DFT results

formula, space group, system, method, volume [Å3/atom], measured
AlCsS₂, "R-3m, no. 166", -, MACE-MPA-0 (machine-learned potential), 23.6, -
Ni2Cu2InSb, P-6m2, -, r2SCAN, 14.3, -
C₅RuSe₅, "C2/c, no. 15", -, r2SCAN+rVV10+SOC, 25.4, -
NiMnCo₂Fe₆, "I4mm, no. 107", "I4mm configuration, 57% heteroatomic pairs", MEAM (force field), 11.7, -
MnFeAu4Ga2, P4/mmm, -, PBEsol, 15.5, -
Ti6MgS2, P-62m, -, PET-OMat-S (machine-learned potential), 15.8, -
SnFe₂, "P-3m1, no. 164", -, PET-OMat-S (machine-learned potential), 15.0, SnFe2 (P63/mmc): volume 13.45 Å³/atom (diffraction)
FePt₂Co₂, "Imm2, no. 44", -, EAM (force field), 12.6, -
ordered CdAs₀.₇₅P₁.₂₅, "P1, no. 1", -, r2SCAN, 24.9, -
Zn2OCl2, Fddd, +1.5% uniaxial strain along [001], HSE06, 17.4, -
Sn₄Ag₃LiBa₂, "P-4m2, no. 115", -, PBEsol, 25.8, -
MgAu2SnSe4, I-4, -, HSE06, 27.0, -
simple cubic Bi, "Pm-3m, no. 221", -, PBEsol, 33.5, "Bi (R-3m): volume 34.99 Å³/atom (4 K, diffraction)"
double perovskite AlSr₂SbO₆, -, -, PBEsol, 11.7, -
ordered Sn₀.₅Ge₀.₅Se₀.₅Te₀.₅, "R3m, no. 160", +3% [0001] uniaxial strain, rVV10, 29.7, -
CaNbVO6, Cm, -, PBEsol, 12.8, -
C₁₀H₁₀Cl₂ZnN₆O₂, "P-1, no. 2", -, rVV10, 10.2, -
Ir3Ga, Fm-3m, -, PBEsol, 14.4, -
TaFeSr₂O₆, "P4/mmm, no. 123", (001)-plane biaxial strain: +2%, PET-OMat-S (machine-learned potential), 13.4, unstrained TaFeSr2O6 (P21/c): volume 12.57 Å³/atom (diffraction)
Al₂GaBN₄, "P2/m, no. 10", -, MS0, 8.2, -
AgY₂Mg, "Amm2, no. 38", -, OFR2, 25.4, -
TaSrH₇, "P2₁/m, no. 11", at 12 GPa, PBEsol, 7.9, -
AlZnCo₂Ru₂Ti₂, "P-4m2, no. 115", -, r2SCAN+rVV10, 12.9, -
Ga₃Ag₅, "C2/m, no. 12", -, HSE06, 17.3, -
Al₂B₄SbAs₅, "Cm, no. 8", -, SevenNet-l3i5 (machine-learned potential), 17.3, -
Mn₃Nb₂Ta, "I4/mmm, no. 139", "I4/mmm configuration, 67% heteroatomic pairs", r2SCAN, 14.2, -
wurtzite GaAs, "P6₃mc, no. 186", -, r2SCAN, 22.8, GaAs (F-43m): volume 22.59 Å³/atom (diffraction)
beta-PbCsBr₃, -, -1% [001] uniaxial strain, r2SCAN, 40.6, unstrained PbCsBr3 (Pnma): volume 39.83 Å³/atom (diffraction)
Ni₇VGe₂, "I4/mmm, no. 139", at 4 GPa, PBEsol, 11.9, -
Sc5Si4, C2/m, -, PET-MAD-S 1.6 (machine-learned potential), 18.8, -
Al₃Co₂RhHf₃, "P-62m, no. 189", -, PBEsol, 15.5, -
In4BP3As2, Imm2, -, PBEsol, 23.0, -